First-principles data

- hexagonal perovskite rubidium nickel trichloride, ε_biax = -0.75% in the (0001) plane: r²SCAN largest spin moment on one atom 1.596 μB, energy relative to the unstrained cell 0.425 meV/atom, mean in-plane stress, positive in tension -0.378 GPa; vs experiment: unstrained RbNiCl3 (P63/mmc): ordered moment 1.6 μB (for Ni, extrapolated to 0 K)
- hafnium titanate (HfTiO4) in No. 119, +2.4% (001) biaxial strain, out-of-plane dimension fixed: PBEsol electron effective mass 0.79 electron masses
- Mg2SbCl in No. 160: PBE+D3(BJ) electron effective mass 0.32 electron masses
- SnSi3 in No. 115, ε_biax = -1% in the (110) plane: SevenNet-0 (machine-learned potential) (remark: without LO-TO splitting) highest zone-center phonon 419 cm⁻¹
- Zr3Hf2CN4 in No. 166, ε_biax = +0.5% in the (0001) plane: PET-MAD-S 1.6 (machine-learned potential) volume 12 Å³ per atom
- BiYO2Te in No. 107: PBE volume 20 Å³ per atom
- BiAuPd2 in No. 225: PBEsol lowest optical phonon at the zone centre (negative if imaginary) 100.8 cm⁻¹
- AlGaAsSb in No. 160, +1.5% [0001] uniaxial strain: PBEsol lattice constant a 4.160 Å, lattice constant c 20.81 Å, density 4.686 g/cm³, mean distance to the nearest neighbour 2.525 Å, shortest distance from As to its first shell of neighbours 2.490 Å, longest distance from As to its first shell of neighbours 2.522 Å
- zinc monoxide (ZnO) in No. 136, -1% [001] uniaxial strain: PBE (remark: without LO-TO splitting) highest zone-center phonon 555 cm⁻¹; vs experiment: unstrained ZnO (P63mc): highest zone-centre phonon 551.7 cm⁻¹ (single crystal, 10 K, inelastic neutron scattering)
- Pd3Ag3Au2 in No. 99: PET-MAD-S 1.6 (machine-learned potential) elastic constant C44 52.08 GPa
- Ti2SnSr3O9 in No. 123: PBE density 5.389 g/cm³, mean distance to the nearest neighbour 2.137 Å, lattice constant a 4.001 Å, lattice constant c 11.96 Å, mean distance from the Sr site to its 12 nearest neighbours 2.826 Å
- cubic trilithium bismuthide: r²SCAN electron effective mass 0.33 electron masses
- L12 Ni3Fe in Pm-3m: optB86b-vdW elastic constant C12 168.0 GPa, elastic constant C44 139.5 GPa, largest spin moment on one atom 2.837 μB, Poisson's ratio (Hill average) 0.292, longitudinal speed of sound in a polycrystal 6.242 km/s, transverse speed of sound in a polycrystal 3.385 km/s; vs experiment: C12 153.8 GPa (rectangular parallelepiped resonance), C44 123 GPa (rectangular parallelepiped resonance), ordered moment 2.97 μB (Cu3Au type, for Fe, ordered, neutron diffraction)
- Zn4RbAs3 in No. 123: PET-OMat-S (machine-learned potential) volume 23 Å³ per atom; vs experiment: volume 22.52 Å³/atom (200 K, diffraction)
- barium tritelluride (BaTe3) in No. 113, +2.4% [100] uniaxial strain: PBEsol lattice constant c 4.237 Å, density 6.425 g/cm³, mean distance to the nearest neighbour 3.143 Å, mean transverse strain -0.789 %; vs experiment: unstrained BaTe3 (P-421m): a = 7.915, c = 4.43 Å
- SiC in Cm, +1.6% uniaxial strain along [010]: MACE-MPA-0 (machine-learned potential) energy relative to the unstrained cell 1.718 meV/atom, uniaxial stress, positive in tension 3.145 GPa
- BaAg2TiSe4 in I222, +1% biaxial strain in the (001) plane: PBEsol lattice constant a 6.680 Å, lattice constant b 7.563 Å, lattice constant c 8.307 Å, density 5.673 g/cm³, mean distance to the nearest neighbour 2.558 Å, shortest distance from Se to its first shell of neighbours 2.403 Å
- ZrVW in Imma, -1% biaxial strain in the (001) plane: rev-vdW-DF2 volume 17 Å³ per atom
- Pt4S5Se3 in No. 8, pressure: 4 GPa: PBE+D3(BJ) volume 18 Å³ per atom
- KFeVF6 in Imma: PBE+U magnetic moment 0.0 μB per atom
- Zr2PbSrO6 in No. 25: PBE lattice constant a 4.147 Å, lattice constant b 8.328 Å, lattice constant c 4.264 Å, density 6.465 g/cm³, mean distance to the nearest neighbour 2.155 Å, shortest distance from O to its first shell of neighbours 1.988 Å
- Ba2CaHf3O9 in Amm2, +2.4% uniaxial strain along [100], other dimensions held: PBE mean distance to the nearest neighbour 2.213 Å, shortest distance from Ba to its first shell of neighbours 2.885 Å, longest distance from Ba to its first shell of neighbours 3.706 Å
- ReMoTe4 in No. 187: optB88-vdW density of states within about 0.2 eV of the Fermi level 0.648 states/eV per atom
- MgCd3Zn2Te6 in P3m1: SevenNet-l3i5+D3(BJ) (machine-learned potential) shear modulus (Hill average) 12.15 GPa, Young's modulus (Hill average) 33.18 GPa, elastic constant C11 56.00 GPa, elastic constant C12 35.54 GPa, elastic constant C13 27.87 GPa, elastic constant C33 76.18 GPa